According to PBEsol, HfNiPb (space group F-43m) has a volume per atom of 19.1 Å3/atom. At the PET-MAD-S 1.6 (machine-learned potential) level, InAl3As2Sb2 (space group Pmm2) shows a volume per atom of 27.4 Å3/atom. According to SevenNet-0 (machine-learned potential), cubic SrTiO₃ (space group Pm3̄m) has a volume per atom of 12.3 Å3/atom. Experimentally, it has a volume of 11.91 Å³/atom (diffraction). According to PBE+D3(BJ), rhombohedral Bi2Se3 (space group R-3m) has a volume per atom of 28.1 Å3/atom. When it is measured, the volume is 28.38 Å³/atom (diffraction). At the PET-OMat-S (machine-learned potential) level, ZnIn₂Te₂Se₂ (space group Fmm2) shows a volume per atom of 32.0 Å3/atom. At the PBEsol level, ordered Hf₀.₅Zr₀.₅N (space group I4₁/amd) shows a volume per atom of 11.6 Å3/atom. At the PBE level, ordered Ga₀.₇₅Al₀.₂₅N (space group C2/m) shows a volume per atom of 9.4 Å3/atom. According to rev-vdW-DF2, alpha-SnSe (space group Pnma) has a volume per atom of 27.4 Å3/atom. In experiments on SnSe (Fm-3m), the volume is 27.27 Å³/atom (diffraction).